Simulation summary

Q: What does PBE+D3(BJ) give for cinnabar-type HgSe in P3221?
A: The modulus of rigidity (Hill average) is 14.32 GPa, the Hill-averaged Young's modulus is 36.77 GPa, the C11 is 44.39 GPa, the C12 is 13.29 GPa and the C13 is 22.69 GPa.
Experimentally, HgSe (F-43m) has a shear modulus of 14.8 GPa (isotropic average of measured elastic constants).

Q: What does PET-MAD-S 1.6 (machine-learned potential) give for InBAsP in R3m?
A: The modulus of rigidity (Hill average) is 37.61 GPa, the Hill-averaged Young's modulus is 96.65 GPa, the C11 is 99.73 GPa, the C12 is 37.45 GPa, the C13 is 62.73 GPa and the C33 is 207.2 GPa.

Task: estimate the PET-OMat-S (machine-learned potential) result for cubic ordered VW0.5Mo0.5 in Fm-3m, #225.
Answer: modulus of rigidity (Hill average) 51.22 GPa, Hill-averaged Young's modulus 142.9 GPa, C11 344.9 GPa, C12 169.2 GPa, C44 35.13 GPa and polycrystalline Poisson's ratio ν (Hill average) 0.395

Q: What does PET-MAD-S 1.6 (machine-learned potential) give for MgGeN2 in R-3m?
A: The modulus of rigidity (Hill average) is 155.2 GPa, the Hill-averaged Young's modulus is 373.0 GPa, the C11 is 470.9 GPa, the C12 is 143.3 GPa, the C13 is 43.13 GPa and the C33 is 480.9 GPa.

Q: What does MACE-MPA-0+D3(BJ) (machine-learned potential) give for trigonal Hg2ZnSTe2 in P3m1, #156 (at the lattice parameters of Cd2ZnSTe2)?
A: The modulus of rigidity (Hill average) is 7.93 GPa, the Hill-averaged Young's modulus is 22.38 GPa, the C11 is 52.61 GPa, the C12 is 40.26 GPa, the C13 is 29.44 GPa and the C33 is 79.09 GPa.

Task: estimate the SevenNet-l3i5 (machine-learned potential) result for orthorhombic RuCoPtNi in Pmmm, #47.
Answer: modulus of rigidity (Hill average) 76.72 GPa and Hill-averaged Young's modulus 205.6 GPa

Task: estimate the PET-OMat-S (machine-learned potential) result for tetragonal NbCoNiAl in P4mm, #99.
Answer: modulus of rigidity (Hill average) 83.29 GPa, Hill-averaged Young's modulus 216.3 GPa, C11 267.9 GPa, C12 124.8 GPa, C13 143.8 GPa and C33 250.9 GPa

Q: What does GFN1-xTB (tight binding) give for orthorhombic ordered AlP0.8Sb0.2 in Imm2, #44?
A: The modulus of rigidity (Hill average) is 34.08 GPa, the Hill-averaged Young's modulus is 88.18 GPa, the polycrystalline Poisson's ratio ν (Hill average) is 0.294, the empirically estimated Vickers hardness is 5.146 GPa, the vL (polycrystal) is 6.366 km s⁻¹ and the isotropic aggregate VS is 3.441 km s⁻¹.

Task: estimate the PET-OMAD-S (machine-learned potential) result for R8 elemental tin.
Answer: modulus of rigidity (Hill average) 19.84 GPa, Hill-averaged Young's modulus 50.97 GPa, C11 66.68 GPa, C12 24.55 GPa, C13 26.93 GPa and C33 64.45 GPa
Experimentally, Sn (I41/amd) has a shear modulus of 18 GPa (cast) and a Young's modulus of 50 GPa.

Q: What does PET-OMat-S (machine-learned potential) give for cubic RuCu in Pm-3m, #221?
A: The modulus of rigidity (Hill average) is 67.61 GPa, the Hill-averaged Young's modulus is 183.2 GPa, the C11 is 229.0 GPa, the C12 is 200.4 GPa, the C44 is 163.2 GPa and the polycrystalline Poisson's ratio ν (Hill average) is 0.355.

Task: estimate the MACE-MPA-0 (machine-learned potential) result for SmNiFeSn2 in I-4m2.
Answer: modulus of rigidity (Hill average) 12.51 GPa, Hill-averaged Young's modulus 35.60 GPa, C11 97.91 GPa, C12 54.83 GPa, C13 73.23 GPa and C33 105.8 GPa

Task: estimate the SevenNet-0 (machine-learned potential) result for La3ScIn4 in I4mm.
Answer: modulus of rigidity (Hill average) 10.38 GPa, Hill-averaged Young's modulus 29.03 GPa, C11 58.96 GPa, C12 37.91 GPa, C13 43.11 GPa and C33 63.35 GPa

Q: What does PET-OMat-S (machine-learned potential) give for MgCoO2 in P3m1 (on the lattice of MgMnO2)?
A: The modulus of rigidity (Hill average) is 39.59 GPa, the Hill-averaged Young's modulus is 103.8 GPa, the C11 is 154.3 GPa, the C12 is 78.47 GPa, the C13 is 54.75 GPa and the C33 is 141.9 GPa.

Task: estimate the DFT (PBEsol) result for monoclinic Sc5YN6 in C2/m, #12.
Answer: modulus of rigidity (Hill average) 153.9 GPa, Hill-averaged Young's modulus 368.5 GPa, polycrystalline Poisson's ratio ν (Hill average) 0.197, vL (polycrystal) 9.304 km s⁻¹, isotropic aggregate VS 5.714 km s⁻¹ and elastic-constant Debye temperature TD 827.6 K

Task: estimate the DFT (PBEsol) result for Na2Zn2SiSe in P4mm.
Answer: modulus of rigidity (Hill average) 14.05 GPa, Hill-averaged Young's modulus 37.63 GPa, C11 93.55 GPa, C12 10.07 GPa and C13 20.61 GPa

Task: estimate the DFT (PBE) result for orthorhombic Ga3As2Sb in Imm2, #44 (at the lattice parameters of In3As2Sb) (remark: doubtful).
Answer: modulus of rigidity (Hill average) 23.74 GPa, Hill-averaged Young's modulus 47.67 GPa, polycrystalline Poisson's ratio ν (Hill average) 0.004, vL (polycrystal) 3.376 km s⁻¹, isotropic aggregate VS 2.383 km s⁻¹ and elastic-constant Debye temperature TD 242.8 K